Simulation summary

Within r2SCAN+D4, Ba<sub>2</sub>Zn (I4/mmm) (remark: doubtful: it includes the strain energy of another functional's geometry) is found to have a formation energy per atom of -0.1 eV/atom.

ordered Mg<sub>0.5</sub>Cd<sub>0.5</sub>Se (P4/mmm) was studied in PET-OMAD-S (machine-learned potential), where its V/N equals 21 Å^3/atom.

Within r²SCAN, LaFeAl3 (Pm-3m) is found to have a density of 4.823 g/cm^3, an avg. NN distance r<sub>NN</sub> of 2.470 angstrom, a lattice parameter a of 4.562 angstrom and a mean nearest-neighbour (NN) distance of iron for a coordination number of 6 of 2.281 angstrom.

ordered Mo<sub>0.5</sub>W<sub>0.5</sub> (P4/nmm) ((2,2) superlattice) was studied in GGA-PBEsol, where its B<sub>0</sub> equals 302 GPa.

Within r2SCAN+rVV10, a 2D sheet of ordered GeSe<sub>0.5</sub>Te<sub>0.5</sub> (remark: doubtful) is found to have an EA of 3.5 eV.

YCu2Ni2In (P-4m2) (2 + 2 superlattice) was studied in MS-B86bl (remark: doubtful: it includes the strain energy of another functional's geometry), where its formation energy per atom equals -0.3 eV/atom.

Within LAK, ordered GeSe<sub>0.25</sub>S<sub>0.25</sub>Te<sub>0.5</sub> (Pm) ((1,1) superlattice) is found to have an onset energy of strong light absorption (abs. coeff. 10/μm) of 1.098 eV, an optical reflectivity at a wavelength of 589 nm of 42.52 %, a n at 589 nm of 4.322, an extinction coefficient κ (λ = 589 nm) of 1.323, a n at 193 nm of 1.135 and an extinction coefficient κ (λ = 193 nm) of 2.329.

ZrGeO4 (Cmmm) was studied in GGA-PBEsol, where its V/N equals 11 Å^3/atom. As measured, ZrGeO4 (I41/a) has a volume of 10.41 Å³/atom (diffraction).

Within PET-OMat-S (machine-learned potential), Ti2Pd2SiGe (P21/m) (2 + 2 superlattice) is found to have a V/N of 15 Å^3/atom.

Within HSE06, Ca<sub>2</sub>LuGeN (P4/mmm) (remark: doubtful: it includes the strain energy of another functional's geometry) is found to have a formation energy per atom of -1.0 eV/atom.

Within PBEsol+DMFT, beta-molybdenum digermanide (I4/mmm) is found to have a largest lasting magnetic moment of any d shell in the paramagnetic regime of 0.000 μ_B, a max. d-shell μ<sub>inst</sub> of 1.711 μ_B and a ratio of the quasiparticle effective mass to the band mass of 1.069.

Within r²SCAN, HfZrB (P2/c) ((2,2) superlattice) is found to have a density of 9.374 g/cm^3, an avg. NN distance r<sub>NN</sub> of 2.476 angstrom, a lattice parameter a of 11.47 angstrom, a cell length b of 6.371 angstrom, a lattice constant c of 5.513 angstrom and a lattice parameter β (conventional cell) of 99.23 degrees.